Calculated properties

| Formula | Symmetry | System | Theory | Remark | Highest optical phonon frequency at Γ [cm-1] | measured |
|---|---|---|---|---|---|---|
| B1 ScN | - | - | CHGNet 0.3.0 (machine-learned potential) | without LO-TO splitting | 211 | ScN (Fm-3m): highest zone-centre phonon = 340.7 cm⁻¹ (film, spectroscopic ellipsometry) |
| Rb4GeS4 | P-43m | - | SevenNet-0 (machine-learned potential) | without LO-TO splitting | 317 | - |
| hexagonal-diamond Ge | P63/mmc | shear strain of +2.4% between the [11-20] and [0001] directions | Tersoff (force field) | without LO-TO splitting | 335 | unstrained Ge (4-layer polytype, P63/mmc): highest zone-centre phonon = 299 cm⁻¹ (powder, Raman) |
| TaW2 | Fmmm | +1.5% equibiaxial strain in (001), other strain components zero | EAM (force field) | without LO-TO splitting | 193 | - |